First-principles data

MACE-MPA-0 (machine-learned potential) run on rock-salt NbC [Fm-3m], O substituting for C, 1 in 16 finished: substitutional energy = -2.49 eV
PET-MAD-S 1.6 (machine-learned potential) run on Li3 P1 S2 Se2 [Fmm2], neutral Se on the S site (SeS), 32-atom host supercell, chemical potentials taken from the elemental phases finished: E_form = 0.41 eV
LDA run on B2 NiAl [Pm-3m] finished: average DOS within approximately ±0.4 eV of the Fermi level = 0.420 states/eV per atom
PBE run on (100) titanium orthosilicate surface [Cmmm], d_slab = 9.4 Å finished: specific surface energy = 0.69 J/m2
PBEsol run on LiH [Fm-3m], (110) surface, 9.8 Å film finished: ionization potential (IP) = 4.14 eV
LDA run on (112̄0) Cd1 Mg1 Te2 surface [P3m1], d_slab = 4.6 Å finished: ionization potential (IP) = 5.96 eV
HSE06@PBE run on monoclinic indium(II) selenide, sheet, 2-layer slab finished: computed direct band gap = 2.314 eV [lab value: bulk InSe (layered): smallest direct gap 1.42 eV (optical)]
PBE run on (001) orthorhombic nickel monogermanide surface, d_slab = 11.5 Å finished: average DOS within approximately ±0.2 eV of the Fermi level = 0.455 states/eV per atom
PET-OMAD-S (machine-learned potential) run on C2 Nb1 Si1 [P6₃mc] finished: bulk modulus B = 194 GPa
PBEsol run on elemental silicon [P1̄] finished: computed energy of the lowest unoccupied state relative to the highest occupied state = 0.143 eV
PBE run on (112̄0) Al1 Ga1 N2 surface [R3m], d_slab = 9.4 Å finished: EA = 3.58 eV
SevenNet-0 (machine-learned potential) run on (112̄0) N2 Ta1 V1 surface [P6̄m2], d_slab = 7.2 Å finished: specific surface energy = 1.77 J/m2
PBE run on InAlPSb [Pm] finished: density = 4.363 g/cm³, mean nearest-neighbor separation = 2.544 angstrom, lattice constant a = 7.444 angstrom, unit-cell edge length b = 4.290 angstrom, c-axis length = 7.454 angstrom, conventional unit-cell parameter β = 109.7 °
PBEsol run on Sc5AlN6 [P2/m], S substituting for N (site 2 of 4), 1 in 12 finished: computed energy of the lowest unoccupied state relative to the highest occupied state = 0.000 eV
LDA run on iron thiophosphate [C2/m], sheet, 1 ML finished: E_vac − EF = 5.35 eV [lab value: FePS3 (layered van der Waals crystal, C2/m): work function 4.9 eV ((001) face, UPS)]
PBE+D3(BJ) run on Be2 Br3 I1 [Cm] finished: atomic volume = 28.6 Å³ per atom
vdW-DF2 run on Mo1 Se4 W1 [Pmmn], neutral Mo on the W site (MoW), 24-atom host supercell, chemical potentials taken from the elemental phases (remark: doubtful: it includes the strain energy of another functional's geometry) finished: E_form = -0.51 eV
PBEsol run on Fe2 S1 Te3 [Pm] finished: average DOS within approximately ±0.4 eV of the Fermi level = 0.359 states/eV per atom, formation energy referenced to the Pnnm phases of FeTe₂ and FeS₂ = 97.50 meV per atom
PBEsol run on rutile vanadium(IV) oxide [P4₂/mnm] finished: lattice constant a = 4.538 angstrom, c-axis length = 2.805 angstrom, density = 4.769 g/cm³, mean nearest-neighbor separation = 1.905 angstrom, minimum nearest-neighbour distance = 1.905 angstrom [lab value: a = 4.53, c = 2.869 Å (rutile, high-temperature tetragonal phase), density 4.65 g/cm³ (tetragonal, theoretical density)]
LDA run on K1 P1 Sn1 [P6₃mc], neutral K vacancy (VK), 24-atom host supercell, chemical potentials taken from the elemental phases (remark: doubtful: it includes the strain energy of another functional's geometry) finished: E_form = 1.96 eV
PBEsol run on Pt4Ni4Ge3Si5 [Pm], Ga substituting for Pt (site 2 of 4), 25% Ga finished: lattice constant a = 5.253 angstrom, unit-cell edge length b = 3.601 angstrom, c-axis length = 11.98 angstrom, ⟨dNN⟩ (dopant site, 10-fold coordination) = 2.742 angstrom, relative variation of the volume per atom = 2.049 %
PET-OMat-S (machine-learned potential) run on (100) Fe1 Pd1 Si2 Zr1 surface [I4̄m2], d_slab = 3.9 Å finished: specific surface energy = 1.81 J/m2
LDA (VWN) run on (110) Ge3 Sn4 surface [C2/m], d_slab = 8.0 Å (remark: doubtful: it includes the strain energy of another functional's geometry) finished: specific surface energy = 0.54 J/m2
PBE run on (100) Mo2 Nb2 W3 surface [C2/m], d_slab = 14.8 Å finished: E_vac − EF = 3.36 eV
PBE run on HfZrO4 [Cmmm], (100) surface, 10.3 Å film finished: specific surface energy = 1.08 J/m2
r2SCAN+rVV10 run on Mo1 Se2 Te2 W1 [Pmn2₁], sheet, 1 ML (remark: doubtful: it includes the strain energy of another functional's geometry) finished: E_f = -0.29 eV per atom
PBE run on NbTaC2 [P4/mmm], (110) surface, 11.2 Å film finished: average DOS within approximately ±0.2 eV of the Fermi level = 0.361 states/eV per atom
PBEsol run on (101̄0) Co1 Fe1 surface [R3̄m], d_slab = 4.3 Å (remark: doubtful) finished: net spin moment = 2.19 μB per atom
PBEsol run on VCoSi [Pnma], (100) surface, 5.9 Å film finished: E_vac − EF = 4.87 eV
PBE run on (010) Ge2 Ir1 Ni1 surface [P2₁/m], d_slab = 5.4 Å finished: average DOS within approximately ±0.2 eV of the Fermi level = 0.482 states/eV per atom
PBEsol run on AuSbTe2 [R3m], (11-20) surface, 6.2 Å film finished: mean nearest-neighbor separation = 2.772 angstrom, film thickness measured between the outermost atomic centers = 4.240 angstrom, minimum nearest-neighbour distance = 2.674 angstrom
GFN1-xTB (tight binding) run on Mo1 Nb1 S4 [Pmma], neutral interstitial F (Fᵢ), 24-atom host supercell finished: average DOS within approximately ±0.4 eV of the Fermi level = 0.599 states/eV per atom